Calculated properties

formula; space group; case; method; average volume per atom [A^3/atom]; measured
orthorhombic C2 Cd2 W1; Imm2, no. 44; -; DFT-PBE; 19.3; -
orthorhombic Mo1 Re1 S8 W2; Pmm2, no. 25; -0.75% biaxial strain in the (010) plane; PBE+D3(BJ); 17.1; -
monoclinic O6 V2 Zn1; C2/m, no. 12; -; SevenNet-0 (machine-learned potential); 13.6; O6 V2 Zn1 (C2): volume 11.07 Å³/atom (diffraction)
L10 FePd; -; at 2.5 GPa; DFT-PBEsol; 13.0; -
perovskite MgGeO₃; -; -1.5% uniaxial strain along [001]; rigid-ion Morse (force field); 9.3; unstrained MgGeO3 (C2/c): volume 10.88 Å³/atom (293 K, diffraction)
defect chalcopyrite CdAl₂S₄; -; +2% biaxial strain in the (110) plane; rev-vdW-DF2; 23.1; unstrained CdAl2S4 (I-4): volume 22.82 Å³/atom (diffraction)
tetragonal Co1 Fe6 Pt1; P4/mmm, no. 123; -2% uniaxial strain along [110]; MACE-MPA-0 (machine-learned potential); 12.4; -
orthorhombic Co1 Mn2 Ni1; Pmmm, no. 47; -0.5% biaxial strain in the (001) plane; DFT-PBEsol; 10.5; -